formula & symmetry & system & method & remark & result & measured \\
\hline
chalcopyrite copper gallium disulfide & - & - & GGA-PBEsol & - & K_0 88 GPa & bulk modulus 96 GPa \\
cristobalite-like germanium diselenide & I-42d & - & GGA-PBEsol & without LO-TO splitting & highest Γ-point phonon frequency 290 cm-1 & - \\
Ga3N2P & P3m1 & - & GGA-PBEsol & doubtful & ρ_ab (phonon-limited, 300 K) 23.59 μΩ cm; phonon contribution to the c-axis resistivity at 300 K 35.82 μΩ cm; total EPC strength λ 0.158; electron mean free path at 300 K 42.82 nm & - \\
zinc-blende AlP & F-43m & at 1 GPa & GW (G0W0 from PBEsol) & - & calculated lowest direct bandgap 4.207 eV & AlP (cubic, F-43m) at ambient pressure: smallest direct gap 3.6 eV (4.2 K, at Γ point) \\
MgZnTe2 & P3m1 & - & GGA-PBEsol & - & C33 77.45 GPa; C44 12.13 GPa; Hill-averaged Poisson ratio 0.335; longitudinal sound velocity v_l (polycrystalline) 3.653 km s⁻¹; polycrystalline shear wave velocity 1.819 km s⁻¹; elastic Debye temperature θ_D 194.2 K & - \\
CaMg2As2 & P-3m1 & +0.75% biaxial strain parallel to (0001) & GGA-PBEsol & - & lattice parameter a 4.370 angstrom; lattice parameter c 7.008 angstrom; ρ_calc 3.417 g/cc; average nearest-neighbor distance 2.736 angstrom; shortest As–X distance (X in the first shell) 2.655 angstrom; largest As–ligand distance in the first coordination shell 3.058 angstrom & unstrained CaMg2As2 (Al2CaSi2 type, P-3m1): a = 4.34, c = 7.13 Å (X-ray diffraction), density 3.4 g/cm³ (X-ray density) \\
KAlSi & F-43m & - & PBEsol+D3(BJ) & - & electron effective mass 0.05 mₑ & - \\
zinc-blende aluminum arsenide & - & - & GGA-PBEsol & - & cell volume per atom 23 Å3/atom & volume 22.67 Å³/atom (diffraction) \\
antifluorite Rb2S & Fm-3m & at 8 GPa & GGA-PBEsol & - & K_0 49 GPa & - \\
θ-TaN & P-6m2 & +2.25% uniaxial strain along [1-100] & PET-OMat-S (machine-learned potential) & without LO-TO splitting & highest Γ-point phonon frequency 520 cm-1 & - \\
TiSi2C3 & I-4m2 & -1% biaxial strain parallel to (001) & GGA-PBEsol & - & (001) out-of-plane strain 0.838 % & - \\
RuCoSi2 & P4/mmm & - & PET-OMat-S (machine-learned potential) & without LO-TO splitting & highest Γ-point phonon frequency 454 cm-1 & - \\
Ni3Sn-type Ti3In & - & - & GGA-PBEsol & - & ΔH_f -0.2 eV/atom & - \\
B20 iron monosilicide & - & under an applied pressure of 16 GPa & GW (G0W0 from PBE) & doubtful & calculated band gap 0.2 eV & FeSi (B20 cubic chiral, P213) at ambient pressure: band gap 0.06 eV (single crystal, electrical resistivity) \\
zinc-blende ZnSe & - & under an applied pressure of 1 GPa & GGA-PBE & - & cell volume per atom 23 Å3/atom & ZnSe (F-43m) at ambient pressure: volume 22.76 Å³/atom (diffraction) \\
ScAu2 & I4/mmm & - & GGA-PBEsol & - & cell volume per atom 18 Å3/atom & - \\
rock-salt calcium sulphide & Fm-3m & +1.6% (111) biaxial strain, out-of-plane dimension fixed & PBE0@PBE & - & calculated band gap 4.2 eV & unstrained CaS (Fm-3m): band gap 4.41 eV \\
Cu & Fm-3m & at 1.5 GPa & r²SCAN & - & electrical resistivity at 300 K 2 μΩ cm & Cu (Fm-3m) at ambient pressure: resistivity 1.67 μΩ cm (293 K, bulk) \\
B2 lithium iodide & - & - & DFT-LDA & - & mean electronic dielectric constant ε_∞ 4.588; zero-frequency electronic refractive index (directional average) 2.142; linear birefringence (e-ray index minus o-ray index) 0.000 & LiI (Fm-3m): refractive index 1.906 (extrapolated to infinite wavelength); LiI (phase not stated): electronic permittivity 3.8 (4 K) \\
ordered Ge0.25Si0.75 & P3m1 & - & HSE & - & calculated lowest direct bandgap 1.451 eV & - \\
Al2AsSb & P-4m2 & -0.75% biaxial strain in the (001) plane & r²SCAN & - & electron effective mass 0.19 mₑ & - \\
MgGeN2 & R-3m & - & GGA-PBEsol & - & ΔH_f -0.5 eV/atom & - \\
In3BP4 & P-43m & - & rSCAN & - & cell volume per atom 21 Å3/atom & - \\
MoZrTiN3 & I4mm & - & PET-OMAD-S (machine-learned potential) & - & lowest zone-centre optic mode frequency (negative when imaginary) 71.09 cm-1 & - \\